First-principles data

Task: estimate the HSE06 result for K<sub>2</sub>NaTiOF<sub>5</sub> in I4mm, tetragonal.
Answer: theoretical bandgap energy 6.2 eV

Experimentally, unstrained CuGaO2 (Pna21) has a band gap of 1.47 eV (powder, diffuse reflectance absorption edge).
Task: estimate the HSE06 result for wurtzite-derived beta-copper gallium oxide (-1.6% uniaxial strain parallel to [001]).
Answer: theoretical bandgap energy 1.3 eV

Task: estimate the mTASK result for TaNb<sub>10</sub> intermetallic in C2/m, monoclinic (pressurized to 15 GPa).
Answer: theoretical bandgap energy 0.0 eV

Q: What does PBEsol+SOC give for VAu intermetallic in P4/mmm, tetragonal (-1.5% uniaxial strain parallel to [001])?
A: The theoretical bandgap energy is 0.0 eV.